Simulation summary

## Ti3ReNi2 in P4/mmm, -3% uniaxial strain along [100]
r2SCAN meta-GGA results
lowest optical phonon at the zone centre (negative if imaginary): 99.56 cm⁻¹

## CsKCd2As2 in P4mm
PET-OMAD-S (machine-learned potential) results
remark: without LO-TO splitting
highest zone-center phonon: 166 cm⁻¹

## Li5AgCu4 in Cmmm, -0.75% uniaxial strain along [100]
MACE-MPA-0 (machine-learned potential) results
remark: without LO-TO splitting
highest zone-center phonon: 408 cm⁻¹

## Ga2GeSe in I-42d
r2SCAN meta-GGA results
electron effective mass: 0.05 electron masses

## Na3AuTe2 in R-3c
DFT (PBEsol) results
lowest optical phonon at the zone centre (negative if imaginary): 40.24 cm⁻¹
mean electronic relative permittivity: 5.802
long-wavelength refractive index (mean over directions): 2.409
birefringence (extraordinary less ordinary index): 0.777

## In2GaN3 in Pm
DFT (PBEsol) results
bulk modulus: 148 GPa

## B2AsN in P-4m2
rev-vdW-DF2 results
volume: 9.6 Å³ per atom

## B2AsP in P-4m2, 2 + 2 superlattice
r2SCAN meta-GGA results
volume: 12.6 Å³ per atom

## SnGe3Te4 in P3m1
HSE06 hybrid DFT results
remark: doubtful
calculated band gap: 0.24 eV

## Ta3InC in Cmcm
r2SCAN+SOC results
remark: doubtful: it includes the strain energy of another functional's geometry
formation energy: -0.34 eV per atom

## B2 CoFe in Pm-3m, +2.4% biaxial strain in the (110) plane
r2SCAN+rVV10 results
magnetic moment: 2.42 μB per atom
measured: unstrained CoFe (Pm-3m): saturation moment per atom = 2.4 μB (nearly complete atomic order)

## Al3InPAsSb2 in Amm2, on the lattice of Al3GaPAsSb2
r2SCAN meta-GGA results
mean distance to the nearest neighbour: 2.472 Å
mean distance from the In site to its 4 nearest neighbours: 2.625 Å

## LaPtPdIn in R3m
LAK results
density of states within about 0.2 eV of the Fermi level: 0.509 states/eV per atom
mean Fermi velocity: 5.606 10⁵ m/s

## PbTa2O6 (lead metatantalate) in P4/mmm, +1.5% uniaxial strain along [001]
r2SCAN0 results
calculated band gap: 4.24 eV

## Ca2Co2AgAuGe4 in C222
DFT (PBEsol) results
remark: not the ground state
formation energy: -0.34 eV per atom

## HfGe in Cmcm
r2SCAN meta-GGA results
density: 11.51 g/cm³
mean distance to the nearest neighbour: 2.659 Å
lattice constant a: 3.750 Å
lattice constant b: 10.03 Å
lattice constant c: 3.851 Å
shortest distance from Hf to another atom: 2.687 Å

## Au3Ag2 in C2/m, -1.2% biaxial strain in the (001) plane
EAM (force field) results
remark: without LO-TO splitting
highest zone-center phonon: 157 cm⁻¹

## Al3As2Sb in Imm2
DFT (PBEsol) results
volume: 24.8 Å³ per atom

## Si2C3 in I-4m2
TM results
calculated band gap: 1.06 eV

## Fe3GeAl2 in P4/mmm
DFT (PBEsol) results
transverse speed of sound in a polycrystal: 4.036 km/s
elastic Debye temperature: 592.5 K

## La2Zn2AlGa in Cm
PET-MAD-S 1.6 (machine-learned potential) results
volume: 22.9 Å³ per atom

## MgIrZn in Imma
DFT (PBEsol) results
formation energy: -0.31 eV per atom

## Te4Sb3AsI4 in Cm
HSE06+D3(BJ) results
calculated band gap: 1.23 eV

## CuAl7 in Fm-3m
r2SCAN meta-GGA results
density: 3.431 g/cm³
mean distance to the nearest neighbour: 2.785 Å
lattice constant a: 7.876 Å
mean distance from the Cu site to its 12 nearest neighbours: 2.785 Å

## Cs2BaSrAsSb in Pmm2
PBEsol0 results
calculated band gap: 2.05 eV

## Cd3Hg3SeTe5 in Pmm2
r2SCAN+D4 results
volume: 33.8 Å³ per atom

## CuAu-ordered GaAlN2 in P-4m2, at 16 GPa
DFT-LDA results
electron effective mass: 0.37 electron masses

## Nb2Ru in P-3m1, at 6 GPa
r2SCAN meta-GGA results
lattice constant a: 4.490 Å
lattice constant c: 5.484 Å
density: 9.952 g/cm³
mean distance to the nearest neighbour: 2.726 Å
shortest distance from Nb to its first shell of neighbours: 2.719 Å
longest distance from Nb to its first shell of neighbours: 2.765 Å

## TiO3 in Cmcm
HSE06+D3(BJ) results
calculated smallest direct gap: 3.933 eV

## CoAgTe4 in P2/m, at 1 GPa
r2SCAN meta-GGA results
remark: without LO-TO splitting
highest zone-center phonon: 241 cm⁻¹

## TeO3 (tellurium trioxide) in R-3c, -4.5% biaxial strain in the (11-20) plane
evGW0@PBEsol results
calculated band gap: 3.94 eV
measured: unstrained TeO3 (R-3c): band gap = 3.1 eV (reanalysis of a published diffuse reflectance spectrum)

## SrYAl4 in F-43m
r2SCAN+D3(BJ) results
density of states within about 0.4 eV of the Fermi level: 0.497 states/eV per atom